Computed values

With r2SCAN, we obtain for In$_4$GaP$_4$As [Imm2] a volume of 25.1 Å³ per atom.
With r2SCAN, we obtain for InGa$_4$PAs$_4$ [R3m] (under biaxial strain of -0.75% in the (0001) plane) a volume of 23.1 Å³ per atom.
Calculations on MgZnSi$_2$P$_4$ [I$\bar{4}$] with r2SCAN+D3(BJ) yield a volume of 19.6 Å³ per atom.
Experiment gives Rb3ScCl6 (Fm-3m) a volume of 30.52 Å³/atom (293 K, diffraction). With LDA, we obtain for Rb$_3$ScCl$_6$ [R$\bar{3}$] a volume of 30.0 Å³ per atom.
As measured, CsNaS (P4/nmm) has a volume of 30.43 Å³/atom (diffraction). Calculations on CsNaS [P6$_3$/mmc] with r2SCAN yield a volume of 32.3 Å³ per atom.
With BEEF-vdW, we obtain for Ba$_2$AgCu [R3m] a volume of 40.2 Å³ per atom.
With PET-MAD-S 1.6 (machine-learned potential), we obtain for MgBeCd$_4$Se$_2$Te$_4$ [C2] (+2% uniaxial strain parallel to [010]) a volume of 30.4 Å³ per atom.
With PBEsol, we obtain for AgCa2NSr [P4/mmm] a volume of 24.1 Å³ per atom.
With GAM, we obtain for Cd3Hg3S2Se4 [P1] a volume of 30.5 Å³ per atom.
With HSE06+D3, we obtain for ScAlCl$_6$ [C2] a volume of 25.1 Å³ per atom.
Calculations on B2Ru2Tb [I4/mmm] with MACE-MPA-0 (machine-learned potential) yield a volume of 15.1 Å³ per atom.
With r2SCAN, we obtain for Ba$_3$TiSe$_5$ [I4/mcm] a volume of 31.1 Å³ per atom.
With mBEEF, we obtain for SrPdF$_6$ [Fm$\bar{3}$m] a volume of 20.0 Å³ per atom.
With PBE0, we obtain for Zn2GeSiSb4 [I-4] a volume of 28.0 Å³ per atom.
Experiment gives AgCl (Fm-3m) a volume of 21.33 Å³/atom (diffraction). With r2SCAN, we obtain for AgCl [P63mc] a volume of 26.7 Å³ per atom.
Calculations on HgZn$_4$Te$_5$ [R3m] (under an applied pressure of 2 GPa) with r2SCAN yield a volume of 28.7 Å³ per atom.
Calculations on LaScNi$_2$Sn$_2$ [P$\bar{3}$m1] (under an applied pressure of 1 GPa) with HSE06 yield a volume of 20.7 Å³ per atom.
With PET-OMat-S (machine-learned potential), we obtain for PtNi$_3$ [R$\bar{3}$m] a volume of 12.1 Å³ per atom.
With r2SCAN+rVV10, we obtain for LaRu$_2$As$_2$ [I4/mmm] a volume of 18.8 Å³ per atom.
Calculations on Mg2ZnO3 [Cc] (-2.4% biaxial strain in the (001) plane) with r2SCAN yield a volume of 11.4 Å³ per atom.
With PBEsol, we obtain for La$_2$CuAsS$_5$ [Ima2] a volume of 20.1 Å³ per atom.
Calculations on MgPd$_5$ [Cmmm] (under biaxial strain of +2.4% in the (001) plane) with PBEsol yield a volume of 14.9 Å³ per atom.
Calculations on MoNb2Al9 [Fmmm] with r2SCAN yield a volume of 15.5 Å³ per atom.
With rVV10, we obtain for CsVOBr$_3$Cl [P1] a volume of 28.7 Å³ per atom.